Computed values

crystal	space group	case	functional	remark	result	measured
Fe3Cd	Cmmm, no. 65	-	TM	doubtful: a reported test of magnetic order or of stability may not show what is said of it	maximum local spin moment 2.575 μB	-
EuAgTeF	P4/nmm, no. 129	-	LDA (VWN)	-	maximum local spin moment 6.792 μB	-
SrTiF5	C2/c, no. 15	6 GPa	LDA	-	maximum local spin moment 0.864 μB	-
CrSbF6	R-3, no. 148	[1-100], [0001] shear strain component = +3%	r2SCAN+rVV10	-	maximum local spin moment 2.565 μB	-
ScSbNi2O6	R3, no. 146	(11-20) biaxial strain, ε = -0.5%	HSE06	not the ground state	maximum local spin moment 1.741 μB; strain energy per atom 0.547 meV per atom; mean in-plane stress (negative in compression) -1.629 GPa	ScSbNi2O6 (R3): ordered moment = 1.87 μB (for Ni, in a helical model with equal moments, at 1.7 K, by neutron diffraction, on a powder)
BaCoSiO6	P312	on the lattice of BaIrSiO6	MN15-L	-	maximum local spin moment 2.463 μB	-
CsOsF6	R-3m	+3.6% shear strain between [1-100] and [11-20]	HSE06	-	maximum local spin moment 1.726 μB; strain energy per atom 0.530 meV per atom; shear stress 0.239 GPa	-
ilmenite nickel titanate	R-3, no. 148	uniaxially strained by +4.5% along [1-100]	LDA	not the ground state	maximum local spin moment 1.498 μB	unstrained NiTiO3 (ilmenite, R-3): ordered moment = 2.25 μB (for Ni)
NiSnO3	R-3	-0.75% uniaxial strain along [11-20]	r2SCAN+rVV10	-	maximum local spin moment 1.694 μB	-
SrCoF6	R-3m, no. 166	uniaxially strained by +2.25% along [1-100]	r²SCAN	-	maximum local spin moment 3.470 μB; strain energy per atom 0.989 meV per atom; stress along the uniaxial loading direction (positive for tension) 0.971 GPa	-
Fr2MoOI5	I4mm, no. 107	-	r²SCAN	not the ground state	maximum local spin moment 0.463 μB	-
molybdenum trichloride	R-3c, no. 167	-	r²SCAN	not the ground state; doubtful: two programs disagree under PBEsol	maximum local spin moment 2.316 μB	-
BaSrLaRuO6	R3, no. 146	uniaxially strained by +3% along [11-20]	r2SCAN+rVV10	not the ground state	maximum local spin moment 1.804 μB	-
GaPV2O8	C2/m, no. 12	using the AlGaV2O8 cell parameters	r²SCAN	-	maximum local spin moment 0.753 μB	-
Cd2MnSe3	P63mc	on the lattice of Cd2MnS3	HISS	-	maximum local spin moment 4.524 μB	-
manganese dioxide	Pnnm, no. 58	4.5 GPa	WC	-	maximum local spin moment 2.514 μB	MnO2 (P42/mnm) at ambient pressure: ordered moment = 2.34 μB (for Mn)
MnC2N2S2	P-1, no. 2	-	MN15	-	maximum local spin moment 4.495 μB	MnC2N2S2 (C2/m): ordered moment = 4.02 μB (for Mn, 1.5 K, neutron powder diffraction)
RbCrS2	R3m, no. 160	(10-10) biaxial strain, ε = +2%	HSE06	-	maximum local spin moment 3.063 μB; strain energy per atom 6.522 meV per atom; mean in-plane stress (negative in compression) 2.344 GPa	-
Na2AuCoO4	Cm, no. 8	-	AM05+U	-	maximum local spin moment 1.714 μB	-
gadolinium aluminate	R-3c, no. 167	-	HSE06	-	maximum local spin moment 6.873 μB	GdAlO3 (Pnma): ordered moment = 6.1 μB (for Gd, below 0.83 of the Néel temperature, neutron diffraction)
Gd3MoO6	R-3	-	HSE06	doubtful	maximum local spin moment 6.840 μB	-
La2FeAlO6	I4/m, no. 87	-	optB86b-vdW+SOC	not the ground state	maximum local spin moment 2.253 μB; maximum absolute local orbital moment 0.187 μB	-
anhydrous copper nitroprusside (FeCuC5N6O)	-	(001) biaxial strain, ε = +2.4%	r2SCAN+rVV10	-	maximum local spin moment 0.746 μB; strain energy per atom 11.47 meV per atom; mean in-plane stress (negative in compression) 3.705 GPa	-
SnGeMnTe4	Cm	-	HSE06	-	maximum local spin moment 4.324 μB	-